First-principles data

Compound & Symmetry & Theory & Result & experiment \\
\hline
KEuMnO₃ & Cmcm, no. 63 & hybrid DFT (HSE06) & largest magnitude of the magnetisation integrated over one Eu-centred atomic sphere 5.94 μ_B; largest magnitude of the magnetisation integrated over one Mn-centred atomic sphere 3.78 μ_B & - \\
mullite-type Bi₂Ga₄O₉ & - & GW (G₀W₀@r²SCAN) & calculated bandgap 4.82 eV & band gap 2.75 eV (powder) \\
Zr2NiCu3Si4 & P-4m2 & DFT (r2SCAN) & formation energy per atom -0.61 eV atom⁻¹ & - \\
PbS₃O₁₀ & Pbcn, no. 60 & r²SCAN with spin–orbit coupling & spin-splitting energy ΔE (VB) 0.00 meV; spin-splitting parameter α of the valence band 0.00 eV Å; magnitude of the conduction-band spin splitting 0.00 meV; spin-splitting parameter α of the conduction band 0.00 eV Å & - \\